First-principles data

With BLYP+D3, we obtain for orthorhombic ordered Cd0.75Mg0.25S0.5Te0.5 (Pmm2, orthorhombic) (under biaxial strain of -1.6% in the (100) plane) a calculated minimum direct band gap of 0.867 eV.
Calculations on trigonal AgAuNiSn (P3m1, trigonal) with WC yield a calculated energy band gap of 0.0 eV.
With GW (G₀W₀@PBE), we obtain for SrPbPBr (Pmm2) an optical absorption threshold at 10 per micron of 2.400 eV, a power reflection coefficient at 589 nm of 23.43 %, a real part of the complex refractive index at 589 nm of 2.874, an optical extinction coefficient at a wavelength of 589 nm of 0.076, a real part of the complex refractive index at 193 nm of 1.105 and an optical extinction coefficient at a wavelength of 193 nm of 1.398.
With HISS, we obtain for monoclinic Y3In4Al2 (C2/m, monoclinic) (remark: doubtful) an average DOS within approximately ±0.2 eV of the Fermi level of 0.265 states/eV per atom.
With hybrid DFT (HSE06), we obtain for trigonal ordered CdS0.25Te0.75 (P3m1, trigonal) a ΔHf of -0.6 eV atom⁻¹.
Calculations on trigonal Cd3SSe2 (P3m1, trigonal) with HSE12 yield a calculated minimum direct band gap of 1.846 eV.
With DFT (r2SCAN), we obtain for orthorhombic ordered Hf0.5Ti0.5PdNiAl (Pmn2_1, orthorhombic) (+2% equibiaxial strain in (001), other strain components zero) an average DOS within approximately ±0.4 eV of the Fermi level of 0.658 states/eV per atom, a ΔE vs. the undeformed cell of 12.13 meV per atom and a mean in-plane stress (negative in compression) of 6.694 GPa.
With rev-vdW-DF2, we obtain for monoclinic C4H9N (P2_1/c, monoclinic) a hole effective mass (harmonic mean over directions) of 3.282 m_0.
With PBEsol+DMFT, we obtain for cubic NbFe2Si (Fm-3m, cubic) a calculated energy band gap of 0.0 eV.
With DFT-PBEsol, we obtain for orthorhombic TiMoAs2 (Pmc2_1, orthorhombic) a ΔHf of -0.6 eV atom⁻¹.
With WC, we obtain for orthorhombic LaY2RhPd2Al3 (Amm2, orthorhombic) an average DOS within approximately ±0.2 eV of the Fermi level of 0.703 states/eV per atom.
With SCAN, we obtain for tetragonal Zr8C4O (P-4m2, tetragonal) an average DOS within approximately ±0.4 eV of the Fermi level of 0.489 states/eV per atom.
Calculations on rhombohedral Co4Ag3 (R-3m, rhombohedral) (-1.5% [11-20] uniaxial strain) with DFT (r2SCAN) yield an atomic volume of 14 Å³ per atom.
Calculations on hexagonal HfS2 (P-6m2, hexagonal) with B3PW91 yield an optical absorption threshold at 10 per micron of 2.375 eV, a power reflection coefficient at 589 nm of 25.91 %, a real part of the complex refractive index at 193 nm of 2.899 and an optical extinction coefficient at a wavelength of 193 nm of 1.197. Measurements on HfS2 (P-3m1) find a refractive index of 2.49.
Calculations on tetragonal BaMg2LaNi (P4/mmm, tetragonal) with AM05 yield an atomic volume of 28 Å³ per atom.
Calculations on rhombohedral FrRb2Ag3Sb2 (R-3m, rhombohedral) with DFT-PBEsol yield a ΔHf of -0.3 eV atom⁻¹.
Calculations on cubic perovskite LaScO3 (Pm-3m) with DFT (r2SCAN) yield a calculated minimum direct band gap of 3.261 eV. Experimentally, LaScO3 (Pnma) has a band gap of 6.0 eV (onset of optical conductivity).
With hybrid DFT (HSE06), we obtain for trigonal LaGaWO6 (P312, trigonal) a mass per unit volume of 6.804 g/cc, an average nearest-neighbor distance of 1.984 Å, an a of 5.158 Å, a unit-cell edge length c of 5.173 Å and an average distance from the Ga site to its 6 nearest neighbors of 1.981 Å.
Calculations on monoclinic Cu2CdSiSe3Te (Cm, monoclinic) (at 0.5 gigapascals) with hybrid DFT (HSE06) yield a calculated minimum direct band gap of 1.435 eV.
Calculations on orthorhombic ordered Sr0.5Ca0.5PdAl3 (Amm2, orthorhombic) with PET-OMat-S (machine-learned potential) yield a ΔHf of -0.5 eV atom⁻¹.
With r2SCAN+rVV10, we obtain for orthorhombic CH3Cl (Cmc2_1, orthorhombic) (at 4.5 gigapascals) a calculated energy band gap of 5.9 eV.
Calculations on rhombohedral ordered Mg0.6Hg0.2Zn0.2Te (R3m, rhombohedral) with hybrid DFT (HSE06) yield a ΔHf of -0.8 eV atom⁻¹.
Calculations on tetragonal Nb8Au (I4/mmm, tetragonal) with HSE12s yield a calculated energy band gap of 0.0 eV.
With MACE-MPA-0 (machine-learned potential), we obtain for tetragonal Th2NiSnN2As2 (P-4m2, tetragonal) a wavenumber of the lowest-lying optical phonon at the Brillouin zone centre (negative if imaginary) of -79.89 cm^-1.
Calculations on InGaSSe (P3m1) with DFT (LDA) yield a C33 of 34.60 GPa, a C44 of 14.58 GPa and a Poisson's ratio νH in the Hill approximation of 0.259.
Calculations on tetragonal La2YO2 (I4/mmm, tetragonal) with PET-OMat-S (machine-learned potential) yield a wavenumber of the lowest-lying optical phonon at the Brillouin zone centre (negative if imaginary) of 57.82 cm^-1.
With DFT-PBEsol, we obtain for orthorhombic YCu (Cmcm, orthorhombic) an atomic volume of 21 Å³ per atom.
Calculations on orthorhombic ordered Sn0.25Ge0.125Si0.625 (Imm2, orthorhombic) with hybrid DFT (HSE06) yield an atomic volume of 24 Å³ per atom.
With v2-sregTM, we obtain for monoclinic MnGeSe4 (P2/m, monoclinic) (AFM, alternating (010) planes) an average DOS within approximately ±0.4 eV of the Fermi level of 0.332 states/eV per atom and a maximum site-projected spin moment of 2.789 μB.
Calculations on tetragonal Pt2NiGa (P4/mmm, tetragonal) with DFT-PBEsol yield a magnetic moment per atom of 0.0 μB/atom.
With DFT (r2SCAN), we obtain for hexagonal AgMnS2 (P6_3/mmc, hexagonal) (remark: doubtful: it relaxed to a cell whose proportions differ from the given one's by over 8%) an average DOS within approximately ±0.2 eV of the Fermi level of 0.417 states/eV per atom, a spin polarization ratio near the Fermi energy of 100 % and a maximum site-projected spin moment of 3.824 μB.
Calculations on SnTe2 (R-3m) with DFT (LDA) yield an atomic volume of 30 Å³ per atom.